DFT results

Crystal	Space group	System	Theory	Remark	Result	lab value
zirconium copper phosphide Zr2Cu2P3	P-1, no. 2	neutral phosphorus interstitial, 28-atom supercell, elemental reference states	DFT (PBEsol)	-	defect formation energy 2.25 eV	-
intermetallic Ti3Pt	Pm-3n, no. 223	gallium substitutional on titanium, site fraction 1/24	PET-OMAD-S (machine-learned potential)	-	substitution energy 0.00 eV	-
intermetallic Mg3YCu3	-	(0001) surface slab, ca. 9 Å thick, in the ordered crystal's own setting, outermost Mg sites occupied by Zn	hybrid DFT (HSE06)	-	work function 3.77 eV	-
intermetallic Mg5Rh4In	P4/mmm, no. 123	neutral magnesium interstitial, 40 atoms/cell	DFT (PBEsol)	-	density of states within about 0.4 eV of the Fermi level 0.522 states/eV per atom	-
SrBiO2Cl (010)	P2_1/m, no. 11	film 6.3 angstroms in thickness	HSEsol	doubtful: it includes the strain energy of another functional's geometry	surface energy 0.56 J/m2	-
NbW3S6Se2	Imm2, no. 44	arsenic substitutional on selenium, site fraction 1/4	rVV10	-	density of states within about 0.4 eV of the Fermi level 0.459 states/eV per atom	-
LaAuS2	Pmma	(001) surface, 11.5 Å film	r2SCAN+rVV10+SOC	-	electron affinity 3.56 eV	-
CdHg3S2TeSe	Amm2	-	DFT (r2SCAN)	-	shear modulus (Hill average) 12.76 GPa; Young's modulus (Hill average) 35.35 GPa; energy of mixing from CdHg3S2Te2 and CdHg3S2Se2 in the Amm2 structure 12.70 meV/atom; Poisson's ratio (Hill average) 0.385; longitudinal speed of sound in a polycrystal 3.118 km/s; transverse speed of sound in a polycrystal 1.349 km/s	-
potassium lanthanum titanium oxide KLaTi2O6	Imm2, no. 44	calcium substitutional on lanthanum, site fraction 1/4	hybrid DFT (HSE06)	-	calculated gap between filled and empty levels 0.000 eV	-
Pb6S2SeTe3	C2/m, no. 12	neutral sulfur vacancy, 36 atoms/cell	DFT (r2SCAN)	-	mean outward shift of the defect site's first shell of neighbours -0.018 Å; largest shift of a host atom 0.252 Å	-
tetragonal chromium monoboride	-	-	DFT (PBEsol)	-	volume 8.1 Å³/atom	CrB (Cmcm): volume = 8.55 Å³/atom (diffraction)
intermetallic CaCuAl (100)	I4/mmm, no. 139	film 4.3 angstroms in thickness	MS0	-	work function 3.03 eV	-
Y6Zn5Sn	C2/m	In substituting for Zn (site 2 of 3), 1 in 10	DFT (r2SCAN)	-	density of states within about 0.4 eV of the Fermi level 0.633 states/eV per atom	-
intermetallic CaPt4Al6	P-6m2, no. 187	-	DFT (r2SCAN)	-	lattice constant a 7.283 Å; lattice constant c 4.006 Å	-
W2MoVO8	Cmm2	-	DFT (PBEsol)	-	volume 10.6 Å³/atom	-
Hf5Se6Te4	Cm, no. 8	atomically thin sheet, 1-layer slab	rVV10	-	cleavage energy 0.37 J/m2	-